Simulation summary

formula; symmetry; system; method; remark; result; measured
RuO2; P42/mnm; (001) surface, 6.2 Å film; RPBE; -; electron work function 4.26 eV; RuO2 (P42/mnm): work function = 5.1 eV
ordered Ge1.5Si1.5N4; Imm2, No. 44; substitutional Al on the Si site (Al_Si) (6-fold site), substitution level 1/6; PBEsol; doubtful: the moment doesn't fit the electron count, so bands are partly filled on this k-mesh; "calculated widest gap in the density of states around EF 1.958 eV; calculated HOMO-LUMO gap 0.000 eV"; -
GaAlNP (11-20) surface; R3m, No. 160; 5.3 Å slab; PBE; -; "nearest-neighbor distance averaged over all atoms 1.989 Å; geometric slab thickness excluding atomic radii 4.345 Å; smallest interatomic separation 1.811 Å"; -
stishovite (SiO2); -; (1 0 0) surface plane, 6.3 Å slab; PBEsol; -; surface energy 1.31 J m⁻²; SiO2 (amorphous, fused silica): mean surface energy = 0.3 J/m² (approximate, solid-vapour)
InGa2P3 (0 1 0) surface; Imm2, No. 44; 5.9 Å slab; PBEsol; -; "nearest-neighbor distance averaged over all atoms 2.373 Å; geometric slab thickness excluding atomic radii 4.553 Å; smallest interatomic separation 2.341 Å"; -
MgCuP (1 0 0) surface; Pnma, No. 62; 9.7 Å slab; PBEsol; -; electron work function 2.78 eV; -
Mo5As4; I4/m; -; PBE; -; electronic DOS in a window of about ±0.2 eV centered on the Fermi energy 0.460 states/eV per atom; -
CaMg3; Fm-3m, No. 225; substitutional Cd on the Mg site (Cd_Mg) (next to 8 Mg), substitution level 1/24; r2SCAN; -; electronic DOS in a window of about ±0.4 eV centered on the Fermi energy 0.465 states/eV per atom; -
BN; P-6m2; sheet, 1 layer; LDA; -; electron affinity (EA) 1.59 eV; BN (cubic, F-43m): electron affinity = -0.3 eV
SiHfO4 (1 0 0) surface; P4/nbm, No. 125; 5.0 Å slab; revPBE; -; electron affinity (EA) 2.65 eV; -
BaSrHgBi2; Ima2; -; PBEsol; -; heat of formation -0.73 eV atom⁻¹; -
TaMo; Cmmm; (100) surface, 11.3 Å film; PBEsol; doubtful: it includes the strain energy of another functional's geometry; surface energy 3.54 J m⁻²; -
ordered InAs0.5Sb0.5; P3m1, No. 156; substitutional Sn on the Sb site (Sn_Sb) (site 1 of 3), substitution level 1/9; r2SCAN; doubtful; "net spin magnetic moment per cell 0.337 μ_B; highest spin moment of any atom 0.032 μ_B"; -
SmMn2Si2; I4/mmm, No. 139; substitutional Sb on the Si site (Sb_Si), substitution level 1/10; PBEsol; -; substitutional energy 0.75 eV; -
rutile GeO2 (1 1 0) surface; -; 12.5 Å slab; r2SCAN; -; electron affinity (EA) 5.99 eV; -
KMg4AsO3; P-6m2, No. 187; -; SevenNet-0 (machine-learned potential); -; "G_VRH 20.73 GPa; VRH Young's modulus 54.22 GPa; C11 122.5 GPa; C12 64.97 GPa; C13 19.30 GPa; C33 45.83 GPa"; -
CuO (1 0 1) surface; P4_2/mmc, No. 131; 7.7 Å slab; LDA; -; electron work function 5.85 eV; CuO (C2/c): work function = 5.34 eV (photoelectric threshold of semiconductor, surface possibly not fully clean)
Li4InVO6; Cm; -; GW (G0W0@PBEsol); -; calculated band gap 5.09 eV; -
Hf3TiAuZn; Cm, No. 8; -; PBEsol; -; "electronic DOS in a window of about ±0.4 eV centered on the Fermi energy 0.645 states/eV per atom; energy of mixing ΔE_mix (reference states: Hf4AuZn and Ti4AuZn, both in space group C2/m) 6.544 meV atom⁻¹"; -
ordered Mg0.5Zn0.5HfO3; R3, No. 146; neutral Mg vacancy (V_Mg), supercell size: 40 atoms, reference: pure elements; SevenNet-0 (machine-learned potential); -; ΔEf 7.14 eV; -
TaSiC2; P3m1; (11-20) surface, 6.4 Å film; PBE; -; surface energy 1.84 J m⁻²; -
In2GaAlSb4; Pm; neutral Sb vacancy (next to 1 Ga and 3 In), 32-atom cell; PBE; -; "mean outward relaxation of the nearest neighbours around the defect -0.285 Å; largest displacement of a host atom 0.926 Å"; -
YSc6AlN8; C2/m, No. 12; neutral N vacancy (V_N) (next to 1 Al, 4 Sc and 1 Y), supercell size: 32 atoms, reference: pure elements; PBEsol; doubtful: it includes the strain energy of another functional's geometry; ΔEf 3.30 eV; -
CdBr2; -; isolated sheet; r2SCAN; -; average in-plane Young's modulus of the sheet 26.35 N/m; -
PtNiGe; Pmmn, No. 59; -; RPBE; -; calculated band gap 0.00 eV; -
TiCo3; -; (111) film, about 8 Å thick, with Pt for the outermost Co; LDA; -; "electronic DOS in a window of about ±0.2 eV centered on the Fermi energy 1.091 states/eV per atom; DOS spin polarization near EF -23.31 %; highest spin moment of any atom 0.845 μ_B"; -
diamond cubic Si; Fd-3m; neutral Si vacancy, 32-atom cell, from the pure elements; vdW-DF-C09; doubtful: it includes the strain energy of another functional's geometry; ΔEf 3.43 eV; Si (Fd-3m): vacancy formation energy = 4 eV (high-purity bulk, sealed in hydrogen atmosphere)
Ga5AlSb3P3; Cm, No. 8; -; PET-MAD-S 1.6 (machine-learned potential); -; atomic volume 24.3 A^3/atom; -
wurtzite AlAs (11-20) surface; P6_3mc, No. 186; 4.0 Å slab; r2SCAN+D3(BJ); doubtful: it includes the strain energy of another functional's geometry; surface energy 0.79 J m⁻²; -
NiO; P42/mmc; (101) surface, 9.7 Å film; PBEsol+U; -; calculated minimum direct band gap 1.555 eV; bulk NiO (R-3m): band gap = 3.5 eV (4 K, optical reflectivity)
PtSSe; P2_1/m, No. 11; isolated sheet, number of layers: 1; PBE; -; IP 5.73 eV; -
HfGe2Si3N8; C2, No. 5; neutral Si vacancy (V_Si) (site 1 of 2), 28 atoms/cell; LDA; -; "calculated widest gap in the density of states around EF 1.095 eV; calculated HOMO-LUMO gap 0.771 eV"; -